Computed values

In experiments on SnO2 (P42/mnm), the band gap is 3.6 eV (300 K, optical). Calculations on cassiterite (SnO$_2$) with GW (G0W0 from PBE) yield a calculated smallest direct gap of 2.405 eV.
With GGA-PBEsol, we obtain for CaCd2As2 (P-3m1) a calculated smallest direct gap of 0.269 eV.
With HSE03, we obtain for Li$_2$SiO$_3$ (Cmc2$_1$, no. 36) a calculated smallest direct gap of 6.963 eV.
With GGA-PBE, we obtain for YAl$_5$N$_6$ (C2/m, no. 12) a calculated smallest direct gap of 1.877 eV.